According to hybrid DFT (HSE06), Ca2(PF6)2ClF (P-1) has a V/N of 14.2 Å3/atom.
According to our DFT code (PBEsol), monoclinic-phase ZrO2 after incorporation of 1 chlorine, 1 niobium and 1 oxygen atoms and loss of 1 Zr (structure no. 432049) has a net change in energy since the start of -0.72 eV.
According to DFT (r2SCAN), Si4O9 (P1, no. 1) (no spin) has a computed smallest direct gap of 5.12 eV.
According to hybrid DFT (HSE06), SnTiF6 (P-1, no. 2) has a computed band gap of 3.84 eV.
According to Golden-rule ionisation rates on PBE orbitals with energies corrected to HSE06, 20 µm of 3C-C, doped to 4e15 cm⁻³ has a hole ionisation threshold energy of 7.74 eV.
According to DFT (PBE), a (111) slab of PtPdCa2 (Fm-3m, no. 225) has a surface energy γ of 0.83 J/m².
At the DFT (r2SCAN) level, RhSbTe (P213, no. 198) shows a V/N of 22.4 Å3/atom.
At the HSE06, with the vacuum from r²SCAN+rVV10 level, a (11-20) slab of indium tellurate (In2TeO6) (P321, no. 150) shows a HSE06 ionisation potential (IP) of 7.91 eV and an E_vac − E_CBM (HSE06, most stable face) of 4.56 eV.
At the r²SCAN+U level, TaCoSr2O6 (Fm-3m, no. 225) shows a magnetic moment per atom of 0.00 μB/atom.
According to DFT (PBE), NbTa (P4/mmm, no. 123) has a magnetic moment per atom of 0.00 μB/atom.
According to r²SCAN+U, a neutral O vacancy in BiMn2O6 (P-31m) (O-rich) has a ΔEf of 1.62 eV.
At the DFT (r2SCAN) level, RbGaH2 (Cmcm) shows a calculated density of 3.26 g cm⁻³, an E_compound − E_competing phases of 8 meV/atom and an atomization energy per atom of 2.36 eV per atom.
According to VASP (PBEsol), As-doped MoSe2 (10^15.8 cm⁻³) grown at 1100 °C with an anion share of 0.4 (remark: in holes, at the solubility limit) has a log10 doping limit (cm⁻³) of 19.93.
According to DFT (r2SCAN), GaMg (I41/a, no. 88) has a V/N of 19.0 Å3/atom. Measurements on GaMg (I41/a) find a volume of 19.16 Å³/atom (diffraction).
According to DFT (r2SCAN), SnAl2GaZr2 (Pmma, no. 51) has a shear elastic modulus of 62 GPa and a Young's modulus (Y) of 155 GPa.
According to DFT (r2SCAN), Rh3Er2Ge (R-3m, no. 166) has an enthalpy of formation of -0.98 eV per atom.
At the DFT (PBE) level, the (Hf, O)-codoped Σ11 (113) Au GB shows a grain boundary energy of -0.913 J/m², a work per unit area to separate the interface into two free surfaces of 1.22 J/m², a segregation energy of the least favorably bound solute of -2.54 eV and a GB expansion δz of 0.883 Å.
At the r²SCAN+rVV10 level, thallium magnesium chloride (TlMgCl3) (Cmcm, no. 63) (no spin) shows a calculated density of 4.64 g cm⁻³ and an atomization energy per atom of 3.46 eV per atom.
According to DFT (r2SCAN), delta-titanium nitride has an enthalpy of formation of -1.94 eV per atom. Measurements on it find a formation enthalpy of -80 kcal/mol, or -1.73 eV/atom (298 K).
According to DFT (r2SCAN), Bi2NiEr2 (P-4m2, no. 115) has a calculated density of 10.57 g cm⁻³, an E_compound − E_competing phases of 40 meV/atom and a N(EF) of 0.12 per eV per atom.
According to our DFT code (r²SCAN), SiGe alloy (Ge fraction: 45%, dopant: Al, doping level: 10^19.5/cm³, growth temperature: 600 °C) has a log10 p (cm^-3) of 19.50, an acceptor ionization energy EA of 0.0216 eV, a log₁₀ of the solubility C_sol in cm⁻³ of 19.72 and a dopant supersaturation of -0.0734 eV.
At the r²SCAN+rVV10 level, Zn2GaSe3Br (P1) shows an enthalpy of formation of -0.81 eV per atom.
According to DFT (r2SCAN), a (001) slab of BeY2BaO5 (I4/mcm, no. 140) has a surface energy γ of 1.01 J/m².
At the r²SCAN+D4 level, Bi3YO4Cl4 (Pmm2, no. 25) shows a computed band gap of 3.24 eV.